DFT results

At the PBE level, trigonal ordered Ge<sub>0.25</sub>Si<sub>0.75</sub> (space group P3m1, trigonal) (+1.2% equibiaxial strain in (0001)) shows a strain along the (0001) plane normal of -0.323 %.

At the BLYP level, B2 ZnAu shows a DOS within ~0.2 eV of E<sub>F</sub> of 0.238 states/eV per atom and an average Fermi velocity of 15.89 10⁵ m/s.

According to PBEsol, trigonal NiFeTe<sub>2</sub> (space group P-3m1, trigonal) (-1.2% equibiaxial strain in (11-20)) has a strain along the (11-20) plane normal of 1.069 %.

According to GFN1-xTB (tight binding), cubic GaAs has an atomic volume of 24.1 Å3/atom. As measured, it has a volume of 22.59 Å³/atom (diffraction).

At the PET-MAD-S 1.6 (machine-learned potential) level, hexagonal ordered Hf<sub>0.5</sub>Zr<sub>0.5</sub>N (space group P-6m2, hexagonal) (-2.4% equibiaxial strain in (0001)) shows an atomic volume of 11.3 Å3/atom.

According to rigid-ion Morse (force field), ZrTi3O8 (space group Cm) (+3% shear strain between [001] and [010]) has a strain-induced change in total energy of 2.764 meV atom⁻¹ and a shear stress component of 2.426 GPa.

According to GW (G₀W₀@PBE), zinc-blende AlP (space group F-43m) has a calculated minimum vertical band gap of 4.391 eV. Experiment gives it a smallest direct gap of 3.62 eV (zincblende, 298 K).

According to PBEsol, VSi5C6 (space group P3m1) (no spin) has a lattice constant a of 3.085 Å, a cell length c of 15.35 Å, a density of 3.457 g/cm^3 and an average nearest-neighbour interatomic distance of 1.892 Å.

According to r2SCAN, orthorhombic AuLiO (space group Fddd, orthorhombic) has an atomic volume of 12.9 Å3/atom.

According to SevenNet-l3i5+D3(BJ) (machine-learned potential), Ba2SrTi3O9 (space group Pmm2) (-1% uniaxial strain along [100]) has an atomic volume of 12.7 Å3/atom.

According to PET-OMAD-S (machine-learned potential), η2-CuAl (+3% equibiaxial strain in (001)) has an atomic volume of 14.2 Å3/atom. As measured, unstrained CuAl (C2/m) has a volume of 14.03 Å³/atom (diffraction).

According to GFN1-xTB (tight binding), 10H-SiC (space group P3m1) (at 5 GPa) has an atomic volume of 11.0 Å3/atom. Experiment gives SiC (P3m1) at ambient pressure a volume of 10.34 Å³/atom (diffraction).

At the GFN1-xTB (tight binding) level, monoclinic ordered Sn<sub>0.25</sub>Si<sub>0.25</sub>Ge<sub>0.5</sub> (space group Pm, monoclinic) (+0.75% equibiaxial strain in (100)) shows an atomic volume of 25.6 Å3/atom.

According to LDA, tetragonal ordered Sn<sub>0.0625</sub>Ge<sub>0.0625</sub>Si<sub>0.875</sub> (space group P-42m, tetragonal) (+1.6% equibiaxial strain in (001)) has a calculated minimum vertical band gap of 0.171 eV.

At the PBEsol level, Ti5Ge3 (space group P63/mcm) (-3% biaxial strain in the (11-20) plane, other dimensions held) shows an average nearest-neighbour interatomic distance of 2.515 Å, a shortest Ge–X distance (X in the first shell) of 2.507 Å and a distance from germanium to the furthest atom in its first coordination sphere of 3.004 Å.

At the PET-OMat-S (machine-learned potential) level, LuOs2Si2 (space group I4/mmm) (+3% biaxial strain in the (100) plane, other dimensions held) shows a strain-induced change in total energy of 34.77 meV atom⁻¹ and an average in-plane stress (tensile positive) of 10.48 GPa.

According to MEAM (force field), tetragonal Fe<sub>3</sub>Mn (space group P4/mmm, tetragonal) (remark: without LO-TO splitting) has a highest Γ-point phonon frequency of 267 cm^-1.

According to SevenNet-l3i5 (machine-learned potential), orthorhombic HfPbS<sub>3</sub> (space group Pnma, orthorhombic) has an atomic volume of 24.8 Å3/atom. When it is measured, the volume is 23.40 Å³/atom (diffraction).

At the PBEsol level, orthorhombic MoTi<sub>2</sub>HfSi<sub>4</sub> (space group Pmm2, orthorhombic) shows a DOS within ~0.2 eV of E<sub>F</sub> of 0.582 states/eV per atom.

According to PBEsol, Zr3Si3N8 (space group R-3m) has a static dielectric constant of 31.2.

According to LDA, trigonal Ge<sub>2</sub>VBiS<sub>5</sub> (space group P3m1, trigonal) has a calculated bandgap of 0.00 eV.

According to PBE+U, orthorhombic Fe<sub>4</sub>Y<sub>2</sub>Ba<sub>2</sub>O<sub>11</sub> (space group Cmmm, orthorhombic) has a formation enthalpy of -2.58 eV/atom.

According to HSE06@PBE, β-SnSe (space group Cmcm) (-3% uniaxial strain along [100], other dimensions held) (remark: doubtful) has a calculated bandgap of 0.40 eV. Experiment gives unstrained SnSe (orthorhombic (GeS-type, Pnma)) a band gap of 0.99 eV (single crystal, 20 K, x-polarised optical absorption).

At the PBE+D3 level, Al2PBi (space group P3m1) (+0.8% biaxial strain in the (11-20) plane) shows a calculated bandgap of 0.00 eV.